{"formula": "tetragonal Al2GeO2", "sg": "I4/mmm", "xc": "PBEsol", "ΔH_f [eV atom⁻¹]": -1.53}
{"formula": "hexagonal tin monocarbide", "sg": "P-6m2", "xc": "r²SCAN", "ΔH_f [eV atom⁻¹]": 1.64}
{"formula": "triclinic C6H8O4", "sg": "P1", "case": "pressurized to 4 GPa", "xc": "rMGGAC", "remark": "doubtful", "hole effective mass (harmonic mean over directions) [m₀]": 4.285}
{"formula": "orthorhombic LaSO", "sg": "Cmce", "xc": "evGW0@r2SCAN", "calculated smallest direct gap [eV]": 4.114}
{"formula": "tetragonal Co4Si", "sg": "I4/m", "case": "120° spiral spin structure", "xc": "PBEsol", "mean NN distance [angstrom]": 2.406}
{"formula": "hexagonal Ti2V3N5", "sg": "P-6m2", "xc": "LDA", "calculated electronic band gap [eV]": 0.00}
{"formula": "C16H22Br6F2As2Sn", "sg": "P-1", "xc": "rVV10", "bulk modulus B [GPa]": 11}
{"formula": "orthorhombic B3Al4As6Bi", "sg": "Imm2", "xc": "PET-OMAD-S (machine-learned potential)", "remark": "without LO-TO splitting", "top zone-centre optical mode [cm⁻¹]": 595}
{"formula": "GeO2", "sg": "I4/m", "experimental value": "GeO2 (P42/mnm): volume = 9.21 Å³/atom (diffraction)", "xc": "r²SCAN", "mean atomic volume [Å³/atom]": 11.4}
{"formula": "p-chloranil (C6Cl4O2)", "xc": "HSE06+D3", "remark": "doubtful", "electron band mass [m₀]": 4.55}
{"formula": "trigonal Ba3CaHf2Se8", "sg": "P-3m1", "xc": "M05-2X", "calculated smallest direct gap [eV]": 5.009}
{"formula": "C14H14NiO16", "sg": "P-1", "xc": "vdW-DF", "electron band mass [m₀]": 3.05}
{"formula": "Mg2Ta2O7", "sg": "Fd-3m", "xc": "HSE06", "lowest ω_opt(Γ) (< 0 if imaginary) [cm⁻¹]": -133.5}
{"formula": "CsInZnF6", "sg": "P312", "xc": "PET-MAD-S 1.6+D3(BJ) (machine-learned potential)", "single-crystal elastic constant C44 [GPa]": 13.33, "ν_H": 0.346, "longitudinal acoustic velocity (polycrystalline average) [km s⁻¹]": 3.555, "polycrystalline shear wave velocity [km s⁻¹]": 1.726, "Θ_D (elastic) [K]": 217.0}
{"formula": "V12Ga2SiGe", "sg": "Fm-3", "xc": "PET-OMat-S (machine-learned potential)", "isotropic shear modulus μ (Hill approximation) [GPa]": 27.52, "E_Hill [GPa]": 77.94, "single-crystal elastic constant C11 [GPa]": 177.7, "single-crystal elastic constant C12 [GPa]": 143.1, "single-crystal elastic constant C44 [GPa]": 37.53, "ν_H": 0.416}
{"formula": "monoclinic Co3CuNi4", "sg": "Cm", "xc": "HSE06", "magnetic moment [μB/atom]": 1.15}
{"formula": "rhombohedral tungstia", "sg": "R-3c", "case": "at the lattice parameters of IrO3", "experimental value": "unstrained WO3 (P21/c): band gap = 2.75 eV (crystalline)", "xc": "evGW0@r2SCAN", "calculated electronic band gap [eV]": 2.61}
{"formula": "tetragonal Nb2VCr", "sg": "P4/mmm", "xc": "HSE06", "mean atomic volume [Å³/atom]": 15.0}
{"formula": "TiNbTe", "sg": "P4/nmm", "xc": "PET-OMAD-S (machine-learned potential)", "remark": "doubtful: it includes the strain energy of another functional's geometry", "ΔH_f [eV atom⁻¹]": -0.47}
{"formula": "hexagonal niobium diphosphide", "sg": "P6/mmm", "xc": "MS-B86bl", "mean atomic volume [Å³/atom]": 14.6}
{"formula": "monoclinic InLu5N6", "sg": "C2/m", "xc": "SevenNet-l3i5 (machine-learned potential)", "ΔH_f [eV atom⁻¹]": -1.56}
{"formula": "rhombohedral Na2CdSnCl6", "sg": "R3", "xc": "HSE06", "calculated electronic band gap [eV]": 3.68}
{"formula": "tetragonal MgAg2Cd", "sg": "P4/mmm", "xc": "PBEsol", "remark": "doubtful", "average Fermi velocity [10⁵ m/s]": 12.47}
{"formula": "Ba4NiP", "sg": "P2/m", "xc": "PBEsol", "mean atomic volume [Å³/atom]": 44.2}